Computed values

Formula, Symmetry, Case, experiment, Theory, Remark, Result
Ru4RhAg, "P-6m2, hexagonal", -, -, r2SCAN, -, "density of states within about 0.2 eV of the Fermi level 1.018 states/eV per atom; Drude plasma energy (mean over directions) 6.538 eV; Drude plasma energy (in the basal plane) 7.300 eV; Drude plasma energy (along c) 4.654 eV; resistivity times mean free path, ρλ (mean over directions) 6.431 10⁻¹⁶ Ω m²; resistivity times mean free path, ρλ (in the basal plane) 5.135 10⁻¹⁶ Ω m²"
Pt2Cu3, "C2/m, monoclinic", -, -, MACE-MPA-0 (machine-learned potential), -, bulk modulus 171 GPa
Ti2NbAl9, Fmmm, -, -, PBEsol, -, volume 16 Å³ per atom
Ga2PAs, "Pmc21, orthorhombic", -, -, r2SCAN, -, highest zone-centre vibration of the computed cell 366.0 cm⁻¹
tellurium(IV) oxide, "C2, monoclinic", at 4.5 GPa, "TeO2 (alpha-TeO2 (paratellurite), P41212) at ambient pressure: smallest direct gap 3.79 eV (powder, diffuse reflectance spectroscopy)", r2SCAN, -, computed smallest direct gap 3.300 eV
CaPd2Sn, "R-3m, rhombohedral", "+4.5% uniaxial strain along [1-100], other dimensions held", -, PET-OMat-S (machine-learned potential), -, "energy relative to the unstrained cell 18.00 meV/atom; uniaxial stress, positive in tension 5.591 GPa"
chalcopyrite silver indium disulfide, "I-42d, tetragonal", +2% uniaxial strain along [100], "unstrained AgInS2 (chalcopyrite, I-42d): band gap 1.87 eV (300 K)", HSE06, -, computed band gap 1.5 eV
MgMnNi4Au2N2, "I4/mmm, tetragonal", -3% biaxial strain in the (100) plane, -, PBEsol+DMFT, not the ground state, largest lasting moment of a d shell in the paramagnet 3.351 μB; largest instantaneous moment of a d shell 3.543 μB
HgP2, Pna21, -, -, r2SCAN, -, volume 23 Å³ per atom
Cd2Al2O5, "Ima2, orthorhombic", -, -, DD-r2SCANH, -, computed band gap 3.7 eV
BaB2HfO6, "R-3, rhombohedral", -, -, PBEsol, -, elastic constant C33 87.27 GPa; elastic constant C44 23.76 GPa; Poisson's ratio (Hill average) 0.319; longitudinal speed of sound in a polycrystal 5.216 km/s; transverse speed of sound in a polycrystal 2.689 km/s; elastic Debye temperature 382.5 K
AlSiCN, "P3m1, trigonal", -3% biaxial strain in the (11-20) plane, -, r2SCAN, -, lowest optical phonon at the zone centre (negative if imaginary) 255.9 cm⁻¹; mean lattice thermal conductivity at 300 K 371.3 W/(m K); lattice thermal conductivity across the c axis at 300 K 415.5 W/(m K); lattice thermal conductivity along the c axis at 300 K 282.9 W/(m K); mean lattice thermal conductivity at 300 K with a single isotope of each element 385.6 W/(m K)
SiP, R-3m, -, SiP (Cmc21): band gap 1.71 eV, rev-vdW-DF2, -, computed band gap 0.4 eV
HfZr3CN3, "Pmm2, orthorhombic", -, -, PBEsol, -, volume 12 Å³ per atom
kotulskite (PdTe), P63/mmc, +2.4% biaxial strain in the (10-10) plane, -, rMS-RPBEl, -, "density of states within about 0.2 eV of the Fermi level 0.506 states/eV per atom; mean Fermi velocity 5.815 10⁵ m/s; Drude plasma energy (mean over directions) 5.810 eV; resistivity times mean free path, ρλ (mean over directions) 11.20 10⁻¹⁶ Ω m²; energy relative to the unstrained cell 8.007 meV/atom; mean in-plane stress, positive in tension 2.439 GPa"
indium(II) sulfide, "R-3m, rhombohedral", +1.5% shear strain between [11-20] and [0001], "unstrained InS (β, orthorhombic, Pnnm): band gap 2.07 eV (indirect)", LDA, -, computed band gap 0.6 eV
Pd2InHf, P4/mmm, on the lattice of Pd2InAl, -, MACE-MPA-0 (machine-learned potential), -, lowest optical phonon at the zone centre (negative if imaginary) 106.1 cm⁻¹
RbLiZrF6, "P312, trigonal", on the lattice of CsLiZrF6, -, r2SCAN+D3(BJ)-ATM, -, static dielectric constant 7
Ti3MoGe2, P4/mmm, -, -, r2SCAN, -, "resistivity times mean free path, ρλ (along c) 11.23 10⁻¹⁶ Ω m²"
HfTiRu2, Fm-3m, +2.4% biaxial strain in the (001) plane, -, mBEEF, -, "density of states within about 0.2 eV of the Fermi level 0.205 states/eV per atom; mean Fermi velocity 4.919 10⁵ m/s; energy relative to the unstrained cell 23.28 meV/atom; mean in-plane stress, positive in tension 10.63 GPa"
Be2CdHgTe4, I-4, -, -, PBEsol, -, elastic Debye temperature 214.6 K
SnGe, P-6m2, -, -, LDA, -, density of states within about 0.2 eV of the Fermi level 0.035 states/eV per atom
LaAgSi, "I41md, tetragonal", -, -, PET-OMAD-S (machine-learned potential), -, lowest optical phonon at the zone centre (negative if imaginary) 75.84 cm⁻¹
Rb2TeS2F4, "C2/m, monoclinic", -, -, r2SCAN, doubtful, hole mass (harmonic mean over directions) 2.602 m_e